At the DFT-r2SCAN level, 21R-SiC shows a theoretical electronic band gap of 2.22 eV. Experiment gives it a band gap of 2.86 eV (21R, 4.2 K, indirect, exciton gap (exciton binding energy not added)). At the PBE+SOC level, SnSi2 (Imma) (on the lattice of GeSi2) shows a theoretical electronic band gap of 0.00 eV. According to WC, HfZrTi2O8 (Pm) (+1.5% uniaxial strain along [010]) has a theoretical electronic band gap of 2.82 eV. According to GW (G0W0 from PBE), stishovite (SiO₂) (P4₂/mnm, #136) (+1.5% uniaxial deformation along [110]) has a theoretical electronic band gap of 7.77 eV. In experiments on unstrained SiO2 (P42/mnm), the optical gap is 8.75 eV (single crystal, 290 K, optical absorption threshold). At the optB88-vdW level, cubic Cu1 F6 In1 Rb2 (Fm3̄m, #225) shows a theoretical electronic band gap of 0.00 eV. According to PBE0@PBE, HfZrO4 (R-3m) has a theoretical electronic band gap of 6.22 eV. At the DFT (LDA) level, Sn3Si7 (R3m) (remark: doubtful: so small a gap may close between the k-points) shows a theoretical electronic band gap of 0.08 eV. According to DFT-PBEsol, YLuO3 (P-3m1) (+0.5% biaxial strain in the (0001) plane) has a theoretical electronic band gap of 4.18 eV. According to DFT (LDA), rock-salt PbSe (Fm3̄m, #225) (-2% uniaxial deformation along [111]) has a theoretical electronic band gap of 0.00 eV. In the lab, unstrained PbSe (Fm-3m) shows a band gap of 0.27 eV (approximate). At the r²SCAN+D3(BJ) level, hcp Ag (P63/mmc) (+1.5% biaxial strain in the (11-20) plane) shows a theoretical electronic band gap of 0.00 eV. Experimentally, unstrained Ag (phase not stated) has a band gap of 0 eV (a metal, no gap). According to rVV10, SnGeSe2 (Pmc21) has a theoretical electronic band gap of 0.65 eV. At the GFN1-xTB (tight binding) level, trigonal As1 B2 N1 (P3̄m1, #164) shows a theoretical electronic band gap of 0.00 eV.